{"formula": "La₂NiSb", "sg": "Pnma, #62", "xc": "DFT (PBEsol)", "minimum optical phonon frequency ω_min at the Γ point (imaginary modes negative) [cm⁻¹]": 47.84}
{"formula": "FeCo₄Pt", "sg": "P6/mmm, #191", "xc": "r2SCAN+rVV10", "spin polarization near the Fermi level [%]": -63.48, "highest spin magnetic moment among all atomic sites [Bohr magnetons]": 3.048}
{"formula": "C₇H₇NO₂Te₄", "sg": "P2₁/c, #14", "xc": "r2SCAN+D3(BJ)", "heat of formation [eV atom⁻¹]": 0.00}
{"formula": "Mn₃P", "sg": "I-4, #82", "expt.": "band gap 0 eV (a metal, no gap)", "xc": "HSE06 hybrid DFT", "calculated bandgap [eV]": 0.00}
{"formula": "CoPtNi₂Si₄", "sg": "Pm, #6", "case": "uniaxial strain ∥ [100]: +2%", "xc": "r2SCAN meta-GGA", "longest Co bond length in the first coordination shell [Å]": 2.758, "⟨ε_⊥⟩ [%]": -0.770}
{"formula": "A15 vanadium-gallium", "xc": "r2SCAN meta-GGA", "atomic volume [Å³ per atom]": 13.5}
{"formula": "gallium niobate", "sg": "P1, #1", "case": "P1 ordering, 59% unlike pairs", "xc": "r2SCAN meta-GGA", "crystal density [g/cm³]": 4.910, "avg. NN distance r_NN [Å]": 1.852, "lattice constant a [Å]": 6.640, "unit cell dimension b [Å]": 7.285, "c-axis lattice parameter [Å]": 7.831}
{"formula": "Rh₂ZnCoBi₈", "sg": "I4/mmm, #139", "xc": "DFT (PBEsol)", "minimum optical phonon frequency ω_min at the Γ point (imaginary modes negative) [cm⁻¹]": 38.29}
{"formula": "In4AlP2Sb3", "sg": "Imm2", "xc": "PET-MAD-S 1.6 (machine-learned potential)", "Hill-averaged shear modulus G_H [GPa]": 25.66, "Young's modulus (Voigt–Reuss–Hill average) [GPa]": 66.22, "Poisson's ratio (Voigt–Reuss–Hill average)": 0.290, "Vickers hardness predicted by an empirical model [GPa]": 3.875, "aggregate compressional wave velocity V_P [km s⁻¹]": 4.130, "transverse sound velocity v_t of the polycrystalline aggregate [km s⁻¹]": 2.245}
{"formula": "VFeNi2", "sg": "P4/mmm", "case": "+1% biaxial strain in the (001) plane, other dimensions held", "xc": "r2SCAN meta-GGA", "remark": "doubtful", "density of states within about 0.2 eV of the Fermi energy [states/eV per atom]": 0.658, "average v_F [10⁵ m/s]": 2.041, "spin polarization near the Fermi level [%]": -89.95, "highest spin magnetic moment among all atomic sites [Bohr magnetons]": 2.742}
{"formula": "Li₃MgPt₄Zn₄", "sg": "Cm, #8", "xc": "HSE06 hybrid DFT", "calculated bandgap [eV]": 0.00}
{"formula": "NbCo₄Ti₅", "sg": "P4/mmm, #123", "xc": "WC", "magnetization M [μB/atom]": 0.28}
{"formula": "VClBr₃", "sg": "Pmn2₁, #31", "xc": "rev-vdW-DF2", "atomic volume [Å³ per atom]": 32.0}
{"formula": "CsRbK₂Sr₄Bi₄", "sg": "I4mm, #107", "case": "(001) plane strained biaxially by -0.8%", "xc": "DFT (PBEsol)", "median optical transition energy E_med [eV]": 2.857, "E_strain [meV per atom]": 0.445, "average in-plane stress (σ_xx + σ_yy)/2 (tensile > 0) [GPa]": -0.175}
{"formula": "Cd2SnZnO4", "sg": "Imm2", "xc": "DFT-LDA", "remark": "doubtful: it relaxed to a cell whose proportions differ from the given one's by over 8%", "density of states within about 0.2 eV of the Fermi energy [states/eV per atom]": 0.074}
{"formula": "C₂Cl₁₆Si₆", "sg": "P-1, #2", "case": "under 1.5 GPa pressure", "xc": "r2SCAN+D3(BJ)-ATM", "electron effective mass m* [m_0]": 1.13}